Calculated properties

Within HSE06, kotoite-type Mn3B2O6 (remark: not the ground state) is found to have a lattice parameter a of 4.644 Å, a b lattice parameter of 5.691 Å and a c of 8.729 Å. In experiments on Mn3B2O6 (Pnnm), a = 4.633, b = 5.638, c = 8.714 Å (diffraction, on the paper's own axes). Gd2TaNbO8 (P2, monoclinic) was studied in BEEF-vdW, where its magnetic moment equals 1.2 Bohr magnetons per atom.